Computed values

formula & space group & system & method & remark & result & lab value \\
\hline
GeBr2 & Fd-3m & - & r²SCAN & - & volume 30.8 Å³/atom & GeBr2 (P21/c): volume 30.49 Å³/atom (diffraction) \\
orthorhombic Be$_{4}$CaCN$_{2}$ & Amm2 & (001)-oriented surface & r²SCAN & may be polar & surface energy 1.52 J/m2 & - \\